Simulation summary

formula & space group & case & expt. & functional & mean atomic volume [Å³/atom] \\
\hline
33R-silicon carbide & #160 & uniaxial strain ∥ [1-100]: -2% & unstrained SiC (P3m1): volume 10.35 Å³/atom (diffraction) & DFT-LDA & 10.1 \\